Compound  Space group  System  Functional  Result  experiment
AlGaNAs  No. 156  -  GGA-PBEsol  lattice parameter along the a axis 3.520 Å; c-axis lattice parameter 5.985 Å; density ρ 4.799 g/cm^3; average nearest-neighbor distance ⟨d_NN⟩ 2.084 Å; shortest Ga nearest-neighbour distance 1.969 Å; maximum first-shell Ga–neighbour separation r_max 1.969 Å  -
YScIn2N4  Cm  -  r²SCAN  lattice parameter along the a axis 11.00 Å; b-axis length 3.328 Å; c-axis lattice parameter 5.710 Å; density ρ 6.757 g/cm^3; average nearest-neighbor distance ⟨d_NN⟩ 2.296 Å; lattice angle β of the conventional cell 99.33 degrees  -
Fe3AlH  Pm-3m  spins ferromagnetic  GGA-PBEsol  lattice parameter along the a axis 3.636 Å; density ρ 6.753 g/cm^3; average nearest-neighbor distance ⟨d_NN⟩ 1.969 Å  -
NaLaZr2O6  I-42m  -2% biaxial strain in the (001) plane  GGA-PBE  lattice parameter along the a axis 5.611 Å; c-axis lattice parameter 8.479 Å; density ρ 5.477 g/cm^3; average nearest-neighbor distance ⟨d_NN⟩ 2.175 Å; shortest Na nearest-neighbour distance 2.673 Å; maximum first-shell Na–neighbour separation r_max 2.806 Å  -
Ti2NbSi6  No. 21  uniaxial strain ∥ [010]: +1.5%  GGA-PBE  lattice parameter along the a axis 4.753 Å; b-axis length 8.346 Å; c-axis lattice parameter 6.591 Å; density ρ 4.537 g/cm^3; average nearest-neighbor distance ⟨d_NN⟩ 2.576 Å; shortest Si nearest-neighbour distance 2.549 Å  -
double perovskite MoNiBa2O6  -  at 4.5 GPa  GGA-PBE  lattice parameter along the a axis 8.018 Å; density ρ 6.768 g/cm^3; average nearest-neighbor distance ⟨d_NN⟩ 2.128 Å; average Ni-site bond length (6 nearest neighbors) 2.076 Å  MoNiBa2O6 (Fm-3m) at ambient pressure: a = 8.049 Å (diffraction)
ReSnS3Se  No. 156  -  PBE+D3(BJ)  lattice parameter along the a axis 3.446 Å; c-axis lattice parameter 23.68 Å; density ρ 6.550 g/cm^3; average nearest-neighbor distance ⟨d_NN⟩ 2.519 Å  -
AuPtCs2O6  No. 225  at 20 GPa  GGA-PBE  lattice parameter along the a axis 8.062 Å; density ρ 9.557 g/cm^3; average nearest-neighbor distance ⟨d_NN⟩ 2.139 Å; shortest Pt nearest-neighbour distance 1.942 Å; maximum first-shell Pt–neighbour separation r_max 1.942 Å; volume change -15.20 %  -
ordered W0.75Mo0.25S2  No. 25  -  PBE+D3(BJ)  lattice parameter along the a axis 3.153 Å; b-axis length 12.13 Å; c-axis lattice parameter 5.462 Å; density ρ 7.186 g/cm^3; average nearest-neighbor distance ⟨d_NN⟩ 2.405 Å; shortest W nearest-neighbour distance 2.400 Å  -
Sn4Mn6HoGe2  No. 191  -  GGA-PBE  lattice parameter along the a axis 5.341 Å; c-axis lattice parameter 8.707 Å  -
Co3Cu3Sn2  Pmm2  -1.2% uniaxial strain along [100]  GGA-PBEsol  lattice parameter along the a axis 4.188 Å; b-axis length 5.332 Å; c-axis lattice parameter 4.618 Å; density ρ 9.740 g/cm^3; average nearest-neighbor distance ⟨d_NN⟩ 2.533 Å; shortest Cu nearest-neighbour distance 2.470 Å  -
ordered Cd0.5Zn0.5S  No. 160  -  GGA-PBE  lattice parameter along the a axis 4.010 Å; c-axis lattice parameter 19.86 Å; density ρ 4.356 g/cm^3; average nearest-neighbor distance ⟨d_NN⟩ 2.409 Å; minimum pair distance r_min around Cd sites 2.523 Å  -
HgSbSeS2  -  two-dimensional crystal  GGA-PBEsol  lattice parameter along the a axis 6.475 Å; b-axis length 6.525 Å; average nearest-neighbor distance ⟨d_NN⟩ 2.415 Å; thickness d from the bottommost to the topmost atom 5.306 Å  -
ordered Mg0.5Zn0.5O  No. 156  +1.2% (0001) biaxial strain  GGA-PBE  lattice parameter along the a axis 3.337 Å; c-axis lattice parameter 10.29 Å; density ρ 4.072 g/cm^3; average nearest-neighbor distance ⟨d_NN⟩ 2.006 Å; shortest Zn nearest-neighbour distance 2.009 Å; maximum first-shell Zn–neighbour separation r_max 2.024 Å  -
Pb3Zr2TiO9  Pm  -0.8% biaxial strain in the (010) plane  r²SCAN  lattice parameter along the a axis 4.209 Å; b-axis length 4.098 Å; c-axis lattice parameter 12.12 Å; density ρ 7.909 g/cm^3; average nearest-neighbor distance ⟨d_NN⟩ 2.054 Å; shortest Zr nearest-neighbour distance 1.991 Å  -
TbTe2  P4/nmm  +0.75% biaxial strain in the (001) plane  GGA-PBEsol  lattice parameter along the a axis 4.392 Å; c-axis lattice parameter 8.856 Å; density ρ 8.050 g/cm^3; average nearest-neighbor distance ⟨d_NN⟩ 3.140 Å; shortest Te nearest-neighbour distance 3.106 Å; maximum first-shell Te–neighbour separation r_max 3.280 Å  -
K3MoCl6  Fm-3m  -  GGA-PBEsol  lattice parameter along the a axis 10.58 Å; density ρ 2.388 g/cm^3; average nearest-neighbor distance ⟨d_NN⟩ 2.725 Å  -
HgSnSeTe  -  two-dimensional crystal  GGA-PBEsol  lattice parameter along the a axis 4.381 Å; average nearest-neighbor distance ⟨d_NN⟩ 2.757 Å; thickness d from the bottommost to the topmost atom 5.006 Å; shortest Te nearest-neighbour distance 2.714 Å; maximum first-shell Te–neighbour separation r_max 2.714 Å  -
MoWNbSi6  No. 42  +0.8% (001) biaxial strain  GGA-PBEsol  lattice parameter along the a axis 4.588 Å; b-axis length 7.994 Å; c-axis lattice parameter 13.62 Å; density ρ 7.199 g/cm^3; average nearest-neighbor distance ⟨d_NN⟩ 2.616 Å; shortest Si nearest-neighbour distance 2.604 Å  -
Ni3CoGeSi3  No. 6  -2.4% (001) biaxial strain  LDA  lattice parameter along the a axis 5.052 Å; b-axis length 3.147 Å; c-axis lattice parameter 5.790 Å; density ρ 7.070 g/cm^3; average nearest-neighbor distance ⟨d_NN⟩ 2.239 Å; shortest Si nearest-neighbour distance 2.216 Å  -
In5Ag4Au3  No. 8  -2.25% (010) biaxial strain  r²SCAN  lattice parameter along the a axis 9.354 Å; b-axis length 5.849 Å; c-axis lattice parameter 9.309 Å; density ρ 11.09 g/cm^3; average nearest-neighbor distance ⟨d_NN⟩ 2.788 Å; shortest Au nearest-neighbour distance 2.695 Å  -
HfSiC2  No. 156  +3% (0001) biaxial strain  GGA-PBE  lattice parameter along the a axis 3.414 Å; c-axis lattice parameter 16.44 Å; density ρ 6.923 g/cm^3; average nearest-neighbor distance ⟨d_NN⟩ 2.010 Å; shortest Si nearest-neighbour distance 1.887 Å; maximum first-shell Si–neighbour separation r_max 2.062 Å  -
ZnPbNCl  No. 156  +3% (0001) biaxial strain  rev-vdW-DF2  lattice parameter along the a axis 3.694 Å; c-axis lattice parameter 8.049 Å; density ρ 5.622 g/cm^3; average nearest-neighbor distance ⟨d_NN⟩ 2.143 Å; shortest Cl nearest-neighbour distance 2.476 Å; maximum first-shell Cl–neighbour separation r_max 2.476 Å  -
NiRu2Sr3O9  No. 63  -  PBE+U  lattice parameter along the a axis 5.664 Å; b-axis length 9.795 Å; c-axis lattice parameter 13.77 Å  -